Computed values

PbGe3Br8 (R-3m) by r2SCAN+rVV10 -> Pb-site Vzz 5.09 ×10²¹ V/m², Pb quadrupolar asymmetry parameter ηQ 0.00, Ge-site Vzz 1.04 ×10²¹ V/m², Ge quadrupolar asymmetry parameter ηQ 0.10, absolute value of the nuclear quadrupole coupling constant of germanium 4.94 MHz, highest NQR transition frequency for Ge 0.823 MHz
TaNbMo (#107) by r2SCAN -> density of states at the Fermi energy including spin-orbit interaction 0.86 per eV per atom
Y3MnGaS7 (#173) by r2SCAN shifted to the HSE06 gap -> direct absorption edge (α = 1 μm⁻¹) 2.94 eV, calculated absorption onset energy minus bandgap 0.13 eV, direct absorption edge (α = 10 μm⁻¹) 3.65 eV, optical absorption coefficient for vertical transitions at a wavelength of 589 nm 0.00 per μm, maximum theoretical PV efficiency for a 0.5-micrometer-thick absorber (direct absorption only) 5.0 %
ZnCO3 (#62) by r2SCAN -> bulk modulus 127 GPa [observed: ZnCO3 (R-3c): bulk modulus 124 GPa (compression equation of state)]